crystal & space group & system & method & Θ_D (elastic) [K] & experiment \\
\hline
tetragonal ZnHgS2 & #115 & - & DFT-PBEsol & 230.6 & - \\
cubic WO3 & #221 & cell parameters taken from ReO3 & DFT-PBE & 604.3 & unstrained WO3 (phase not stated): Debye temperature = 380 K (1 to 55 K, calorimetric, heat capacity) \\
tetragonal CaGe2 & #139 & - & MACE-MPA-0 (machine-learned potential) & 202.7 & - \\
tetragonal YBi2O4Cl & #123 & - & DFT-PBE & 276.0 & - \\
monoclinic Sr2PtSeO6 & #12 & - & DFT-PBEsol & 302.6 & - \\
tetragonal CuO & #131 & - & DFT-r2SCAN & 293.9 & CuO (C2/c): Debye temperature = 390 K (calorimetric, low-temperature heat capacity) \\
SnSi5 & P3m1 & - & DFT-r2SCAN & 492.0 & - \\
Cd4Se3Te & Pmm2 & on the lattice of Hg4Se3Te & DFT (LDA) & 183.6 & - \\
InAlSbAs & Pmm2 & - & PET-MAD-S 1.6 (machine-learned potential) & 250.6 & - \\
monoclinic HgMnTe2 & #8 & - & MACE-MPA-0 (machine-learned potential) & 158.7 & - \\
cubic HfSe2 & #205 & - & PET-OMAD-S+D3(BJ) (machine-learned potential) & 217.4 & - \\
trigonal InGaN2 & #156 & - & DFT-PBEsol & 460.4 & - \\
wurtzite GaAs & #186 & - & PBE+D3(BJ) & 328.7 & GaAs (zinc blende, F-43m): Debye temperature = 360 K (calorimetric) \\
rhombohedral ScInN2 & #166 & - & DFT-PBE & 570.8 & - \\
cubic Co & #225 & - & DFT-r2SCAN & 524.6 & Debye temperature = 410 K (cubic) \\
In2GaAlP4 & Pmm2 & - & PET-MAD-S 1.6+D3(BJ) (machine-learned potential) & 356.7 & - \\